According to DFT-LDA, Ta2PbKO6 (#225) has a mean density of states in a window of roughly ±0.2 eV centred on E$_F$ of 0.238 states/eV per atom.
At the PET-MAD-S 1.6 (machine-learned potential) level, the tungsten molybdenum oxide W$_3$MoO$_{12}$ (#47) (ε$_{biax}$ = +1.6% in the (010) plane) shows an atomic volume of 13.9 Å3/atom.
At the PET-OMat-S (machine-learned potential) level, Ti$_2$I$_5$Br (#8) (remark: doubtful: it includes the strain energy of another functional's geometry) shows an enthalpy of formation of -0.99 eV atom⁻¹.
At the optB88-vdW level, LiCdInSe3 (Cm) (+2% biaxial strain in the (010) plane) shows a theoretical minimum direct energy gap of 0.912 eV.
According to DFT (r2SCAN), A-type Y$_2$O$_3$ (-3.6% axial strain in the [1$\bar{1}$00] direction) has an effective mass of electrons of 0.81 m_e.
At the GW (G₀W₀@r2SCAN) level, Cd$_5$ZnSSe$_5$ (#156) shows a theoretical band gap of 1.59 eV.
According to MS-B86bl, the molybdenum thallium fluoride MoTlF$_6$ (#148) has an atomic volume of 26.1 Å3/atom.
At the SevenNet-l3i5 (machine-learned potential) level, Hf2Mo3Fe (R-3m) shows an enthalpy of formation of -0.21 eV atom⁻¹.
According to DFT (PBEsol), the platinum germanide PtGe (#194) has an atomic volume of 16.9 Å3/atom. Experiment gives PtGe (Pnma) a volume of 16.14 Å³/atom (diffraction).
According to WC, WMoRuNi intermetallic (#25) has a mean density of states in a window of roughly ±0.2 eV centred on E$_F$ of 0.963 states/eV per atom and an average Fermi velocity of 3.431 10⁵ m/s.
According to DFT (r2SCAN), SrCaMgAl$_7$ intermetallic (#115) has a mean density of states in a window of roughly ±0.4 eV centred on E$_F$ of 0.238 states/eV per atom.
According to DFT (r2SCAN), TaCu$_2$ intermetallic (#227) has an enthalpy of formation of 0.16 eV atom⁻¹.